| Crystal | Space group | Method | Volume [Å³ per atom] | observed |
|---|---|---|---|---|
| rhombohedral barium calcium cadmium oxide BaCa7Cd2O10 | R-3m | HSE06 | 14.2 | - |
| CrWO6 | P21/c | HSE06 | 17.9 | - |
| monoclinic yttrium tantalum oxide Y5Ta2O12 | C2/m | r²SCAN+rVV10 | 13.3 | - |
| monoclinic cobalt aluminum oxide CoAl3O6 | P2 | r2SCAN | 8.5 | - |
| orthorhombic rubidium gadolinium zinc selenide RbGdZnSe3 | Cmcm | r²SCAN+rVV10 | 28.4 | - |
| VB2 | R-3m | r2SCAN | 8.3 | VB2 (P6/mmm): volume = 7.93 Å³/atom (295 K, diffraction) |
| hexagonal intermetallic Hf5CuSn3 | P63/mcm | r2SCAN | 20.4 | - |
| monoclinic strontium tin tungsten oxide Sr16Sn7WO32 | P2/m | r²SCANh | 14.7 | - |